Computed values

TaCoCu4 in F-43m / EAM (force field) / V/N: 12.6 Å^3/atom
orthorhombic In6NSb5 in Pmm2 / PBEsol / V/N: 30.6 Å^3/atom
monoclinic Ga2Al4P3As3 in Pm, -1% (001) biaxial strain / r2SCAN / V/N: 21.3 Å^3/atom
tetragonal Ta2NbC3 in I4/mmm / PET-OMat-S (machine-learned potential) / V/N: 11.3 Å^3/atom
Ni2Ge in P-62m / PBEsol / V/N: 11.6 Å^3/atom
cubic Sr2NiTaO6 in Fm-3m / CHGNet 0.3.0 (machine-learned potential) / V/N: 12.8 Å^3/atom
tetragonal NbW4Mo5 in P4/mmm / r2SCAN / V/N: 16.0 Å^3/atom
trigonal Ta3V2CN4 in P3m1 / BEEF-vdW / V/N: 10.3 Å^3/atom
orthorhombic BaSr3O8 in Fmmm, uniaxial [001] strain of -1% / r2SCAN / V/N: 15.8 Å^3/atom
cubic Ba3SiO in Pm-3m / r2SCAN / V/N: 30.8 Å^3/atom
monoclinic Cd4ZnSTeSe3 in C2, uniaxial [010] strain of +0.8% / PET-OMAD-S (machine-learned potential) / V/N: 27.4 Å^3/atom
TaW3SSe7 in P3m1 / GFN1-xTB (tight binding) / V/N: 18.4 Å^3/atom
LaMnAl6 in P4/mmm, spins alternating (001) planes / r2SCAN / V/N: 19.6 Å^3/atom
Sr4In2Zn6Sn3Ge5 in Fmm2, +0.75% biaxial strain in the (001) plane / PBEsol / V/N: 22.8 Å^3/atom
tetragonal Sc4ZrN5 in I4/m, +1% (100) biaxial strain / PBEsol / V/N: 11.4 Å^3/atom
trigonal Ga4NP2As in P3m1, 10% unlike-species pairs, P3m1 ordering / PBEsol / V/N: 18.4 Å^3/atom
cyclohexasulfur (S), +2.25% (0001) biaxial strain / r²SCAN+D3(BJ) / V/N: 23.9 Å^3/atom; vs measured: unstrained S (R-3): volume = 23.56 Å³/atom (183 K, diffraction)
orthorhombic Ca2ZnO3 in Immm / TM / V/N: 12.5 Å^3/atom
hexagonal AuCoS2 in P63/mmc / LDA / V/N: 15.9 Å^3/atom
monoclinic K4Sn4As2SbP in Cm / PBEsol / V/N: 31.4 Å^3/atom
rhombohedral Ge5Si8C in R3m, -3% (0001) biaxial strain / vdW-DF / V/N: 20.2 Å^3/atom
Lu3Fe2Co6Ni in R-3m / r2SCAN / V/N: 14.2 Å^3/atom
triclinic C26H17I2NO4 in P-1 / SevenNet-l3i5+D3(BJ) (machine-learned potential) / V/N: 11.4 Å^3/atom
rhombohedral Mg7S2Se2Te3 in R3m, -2.25% (11-20) biaxial strain / HSE06 / V/N: 27.4 Å^3/atom